Formula  Symmetry  Case  lab value  Functional  Remark  Result
orthorhombic Ga<sub>6</sub>NP<sub>5</sub>  #21  neutral V<sub>Ga</sub> center (next to 1 N), calculated in a cell of 24 atoms  -  r2SCAN+D4  -  calculated max. energy gap near E<sub>F</sub> 0.768 eV; calculated HOMO-LUMO gap 0.000 eV
rhombohedral Nb<sub>2</sub>WTi<sub>2</sub>C<sub>5</sub>  #160  Sn<sub>Nb</sub> center (site 2 of 2), 1 in every 8 substituted  -  optB88-vdW  doubtful: the cells may differ in a second way, such as a distortion that only some of them made, so their differences needn't come from the stated change  density of states within about 0.4 eV of the Fermi energy 0.319 states/eV per atom
trigonal Mo<sub>2</sub>WTaC<sub>4</sub>  #156  N<sub>C</sub> center (next to 3 Ta and 3 W), 1 in every 16 substituted  -  HSE06  -  energy of substitution -1.80 eV
(001) monoclinic PuCs<sub>2</sub>O<sub>2</sub>Cl<sub>4</sub> surface  #12  slab thickness = 17.7 Å  -  LDA+U  -  magnetic moment per atom 0.22 μB/atom
GaAlSeS  P3m1  sheet, 2 layers  -  HSE06+D3  -  average distance from each atom to its closest neighbor 2.385 Å; out-of-plane distance between the outermost atoms 12.85 Å; average layer spacing d<sub>avg</sub> 8.164 Å
hexagonal Ga<sub>4</sub>MgBa  #191  -  -  PBEsol  -  density of states within about 0.4 eV of the Fermi energy 0.469 states/eV per atom
tetragonal LaOBr  #129  -  band gap 5.35 eV (powder, diffuse reflectance)  PBEsol  -  calculated E<sub>g</sub> (direct) 3.634 eV
monoclinic Ni<sub>3</sub>Pt<sub>4</sub>Co<sub>2</sub>  #12  -  -  PBEsol  -  magnetic moment per atom 0.79 μB/atom
Ti4Ni2O  Fd-3m  Hf substituting for Ti (16-fold site), 1 in 16  -  r²SCAN  doubtful  energy of substitution 0.14 eV
tI32-BaGe<sub>3</sub>  -  -  a = 7.824, c = 12.784 Å (X-ray powder diffraction)  r²SCAN  -  a-axis lattice constant 7.766 Å; lattice parameter c 12.97 Å
tetragonal Pd<sub>9</sub>FeZr<sub>2</sub>  #123  Ta<sub>Zr</sub> center, 1 in every 4 substituted  -  PBEsol  -  energy of substitution 1.30 eV
(010) orthorhombic AlYN<sub>2</sub> surface  #33  slab thickness = 10.5 Å  -  r²SCAN  -  E<sub>vac</sub> − E<sub>VBM</sub> 4.01 eV
tetragonal PdRh<sub>3</sub>  #139  neutral V<sub>Rh</sub> center (site 2 of 2), calculated in a cell of 32 atoms  -  r²SCAN  -  mean radial displacement of the defect's first coordination shell (positive outward) -0.022 Å; maximum change in position of a host atom 0.074 Å
(100) orthorhombic HgCd<sub>2</sub>Te<sub>3</sub> surface  #31  slab thickness = 6.9 Å  -  HSE06  -  E<sub>vac</sub> − E<sub>VBM</sub> 5.59 eV
M-type GdTaO4  C2/c  Cd substituting for Gd, 1 in 4  -  r²SCAN  doubtful: the cell isn't fully relaxed  net spin magnetization integrated over the cell 20 μ_B; largest single-site spin moment (m<sub>max</sub>) 6.926 μ_B
(100) monoclinic Ni<sub>3</sub>Pt<sub>5</sub>Co<sub>2</sub> surface  #12  slab thickness = 12.2 Å  -  PBEsol  -  average distance from each atom to its closest neighbor 2.547 Å; slab thickness d between the centres of the outermost atoms 11.12 Å; smallest interatomic separation 2.451 Å